formula, space group, system, functional, remark, net magnetic moment [μB/atom], lab value
cobalt boride (Co₂B), "Pnma, no. 62", -, OFR2, -, 0.50, "Co2B (I4/mcm): net moment = 0.54 μB/atom (at a low temperature, by magnetometry, on a single crystal)"
Eu2Re3B6, C2/c, -, PBE+U, -, 0.00, -
Rh-Co-Ga compound RhCo₄Ga₅, "P4/mmm, no. 123", -1% uniaxial strain along [001], GGA-PBEsol, -, 0.08, -
SmSF, "P4/nmm, no. 129", at 4 GPa, GGA-PBEsol, -, 1.67, -
YFeO3, R-3c, -, HSE06, -, 1.00, -
europium boride (EuB₆), "Pm3̄m, no. 221", -, HSE06, -, 0.99, saturation moment per atom = 1 μB (cubic hexaboride)
CoPt4, I4/mmm, spins ferromagnetic, LDA+SOC, -, 0.50, -
thallium nickel vanadium oxide (Tl₂NiV₃O₈), "R3̄m, no. 166", -, PBE+U, -, 0.54, -
Mg-Co-Sn compound MgCoSn, "P4/nmm, no. 129", -, r²SCAN, -, 0.21, -
La2Er2In2O, I4/mmm, -, HSEsol, -, 0.85, -
ZrRuCoAl, F-43m, on the lattice of ZrRuCoGa, HSE06, -, 0.00, -
iridium fluoride (IrF₄), "Fdd2, no. 43", at 5 GPa, LDA, doubtful: the smearing may have much effect on the result, 0.21, -
Co-Cu-Ti compound Co₅CuTi₆, "Cmmm, no. 65", -1% biaxial strain in the (100) plane, r²SCAN, -, 0.30, -
Sr₂CuSeO₆, "I4/m, no. 87", -, r²SCAN, -, 0.10, -
Cr4PdAlS8, F-43m, spins parallel, r²SCAN, -, 0.79, -
potassium molybdenum osmium oxide (KMoOsO₆), "P312, no. 149", on the lattice of KCrOsO6, SCAN, -, 0.33, -
iron tin telluride (Fe₃SnTe₂), "P6₃/mmc, no. 194", -, rVV10, -, 1.09, -
V-Fe-Ni compound VFeNi₄, "Cmmm, no. 65", on the lattice of VFePd4, GGA-PBEsol, doubtful, 0.00, -
FeCl2F6, R-3, -, PBEsol+SOC, -, 0.22, -
rock-salt CrC, -, -3% biaxial strain in the (001) plane, AM05, -, 0.00, -
FeCoPd4, P21/m, -, HSE06, -, 1.11, -
cobalt gold nitride (Co₃AuN), "P4̄m2, no. 115", -, GGA-PBEsol, not the ground state, 0.00, -
Ti4WMn5, P4/mmm, -, r²SCAN, doubtful, 0.25, -
Mn-Pd-In compound MnPd₂In, "I4/mmm, no. 139", -, GGA-PBEsol, -, 1.03, -